PBEsol run on NbMoN2 (niobium molybdenum nitride) (No. 156) finished: volume = 12 Å³/atom
RPBE+D3 run on ZnGeO3 ilmenite finished: calculated smallest direct gap = 2.338 eV
PBE run on Na2CaZrO4 (sodium calcium zirconium oxide) (No. 1) (remark: doubtful) finished: electron effective mass = 1.30 m_e
GFN1-xTB (tight binding) run on InGa2As3 (indium gallium arsenide) (No. 156), +0.8% equibiaxial strain in (10-10) finished: volume = 25 Å³/atom
PBE run on Mn (No. 229) (remark: not the ground state) finished: volume = 11 Å³/atom [experiment: Mn (I-43m): volume 12.20 Å³/atom (diffraction)]
GFN1-xTB (tight binding) run on ordered Sn0.5Si0.5C4 (No. 1), P1 configuration, 80% heteroatomic pairs finished: energy relative to the Cm order = 28.39 meV/atom
SevenNet-l3i5 (machine-learned potential) run on Pt-Al compound Pt2Al (No. 194) finished: bulk modulus = 198 GPa
WC run on WMo (Cmmm), -3.6% biaxial strain in the (001) plane (remark: without LO-TO splitting) finished: highest zone-center phonon = 252 cm-1
PBE run on corundum-type In2O3 (No. 167), (0001)-plane biaxial strain: +2%, cell clamped out of plane finished: energy relative to the unstrained cell = 11.59 meV/atom, mean in-plane stress, positive in tension = 7.061 GPa
PET-OMAD-S (machine-learned potential) run on C15 ScNi2, +0.5% equibiaxial strain in (001) finished: volume = 13 Å³/atom [experiment: unstrained ScNi2 (Fd-3m): volume 13.72 Å³/atom (diffraction)]
rev-vdW-DF2 run on PbSiCO (No. 156) finished: volume = 15 Å³/atom
PBEsol run on AlB2-type TaB2 (No. 191), (0001)-plane biaxial strain: +1.5%, cell clamped out of plane finished: density of states within about 0.2 eV of the Fermi level = 0.333 states/eV per atom, mean Fermi velocity = 8.603 10⁵ m/s, energy relative to the unstrained cell = 9.264 meV/atom, mean in-plane stress, positive in tension = 10.70 GPa
PBE run on Cd6SSe5 (No. 156) finished: volume = 29 Å³/atom
PBE run on Be15Cr6Cu8 (Fm-3m) finished: formation energy = 0.0 eV/atom
MS2 run on ordered Hg0.5Zn0.5Br2, nanosheet finished: ionization potential = 7.0 eV
SevenNet-0 (machine-learned potential) run on CdPbSi2O7 (No. 5) finished: bulk modulus = 118 GPa
PET-OMat-S (machine-learned potential) run on antiperovskite Y3InC, -1.2% equibiaxial strain in (110) (remark: without LO-TO splitting) finished: highest zone-center phonon = 349 cm-1
LDA run on LiTa2O5 (lithium tantalum oxide) (No. 59), constrained to the LiV2O5 lattice finished: density of states within about 0.4 eV of the Fermi level = 0.194 states/eV per atom
PBE run on HfN (hafnium nitride) (No. 225), constrained to the TiN lattice finished: bulk modulus = 555 GPa [experiment: unstrained HfN (rock salt, Fm-3m): bulk modulus 306 GPa (from single-crystal elastic constants)]
PET-OMat-S (machine-learned potential) run on ordered CdSe0.75S0.25 (No. 215) (remark: without LO-TO splitting) finished: highest zone-center phonon = 237 cm-1
PBEsol run on Pb9Si (lead silicide) (No. 160) finished: volume = 39 Å³/atom
PET-OMAD-S+D3(BJ) (machine-learned potential) run on Mg4SSe2Te (Pmm2) (remark: without LO-TO splitting) finished: highest zone-center phonon = 340 cm-1
r²SCAN+rVV10 run on Rb3MoI6 (rubidium molybdenum iodide) (No. 225), under 15 GPa pressure finished: magnetic moment = 0.3 μB/atom
r2SCAN run on Li3W4O12 (Im-3m) finished: volume = 12 Å³/atom